First-principles data

With evGW0@r2SCAN, we obtain for MgHg2Zn3Se6 (space group Pmm2) (at 2 GPa) a theoretical minimum direct band gap of 1.543 eV. Calculations on MgLi2SiS4 (space group I-4) (biaxially strained by +2% in the (001) plane) with r²SCAN yield a theoretical minimum direct band gap of 4.021 eV. With vdW-DF2, we obtain for C4H8N10O8 (space group P-1) a theoretical minimum direct band gap of 2.662 eV. Calculations on RbNCO (space group R3m) with PBEsol yield a theoretical minimum direct band gap of 4.587 eV. Calculations on AgAuF6 (space group P312) with HSE06 yield a theoretical minimum direct band gap of 1.331 eV. With LDA, we obtain for CBr2Se4 (space group Pna21) a theoretical minimum direct band gap of 1.283 eV. Calculations on KNaTa2O6 (space group Amm2) (+4.5% biaxial strain in the (001) plane) with HSE06@PBE yield a theoretical minimum direct band gap of 4.011 eV. Calculations on Cr2S3Se (space group P3m1) with HSE12 yield a theoretical minimum direct band gap of 0.900 eV. With DSH, we obtain for coesite (SiO2) (space group C2/c) (biaxially strained by -1.6% in the (010) plane) a theoretical minimum direct band gap of 10.45 eV. In experiments on unstrained SiO2 (P42/mnm), the optical gap is 8.75 eV (single crystal, 290 K, optical absorption threshold). With LDA (VWN), we obtain for MgRb2H4 (space group I4/mmm) (at the lattice parameters of Cs2MgH4) a theoretical minimum direct band gap of 3.119 eV. Calculations on C6H12 (space group P21/c) (2 GPa) with HSE06+D3 yield a theoretical minimum direct band gap of 8.567 eV. With HSEsol, we obtain for YLiBr4 (space group P2/m) ([010] axis strained uniaxially by +2%) a theoretical minimum direct band gap of 4.275 eV. With HSE06, we obtain for ZnMgSe2 (space group I-42d) a theoretical minimum direct band gap of 3.057 eV. With HSE06, we obtain for In2PdBr4Cl2 (space group I4/mmm) a theoretical minimum direct band gap of 1.049 eV. Calculations on C34H44 (space group P-1) (4.5 GPa) with r2SCAN+D3(BJ) yield a theoretical minimum direct band gap of 1.278 eV. Calculations on AgCNSe (space group Pnnm) (+2.4% biaxial strain parallel to (010), zero out-of-plane strain) with HSE12 yield a theoretical minimum direct band gap of 3.415 eV.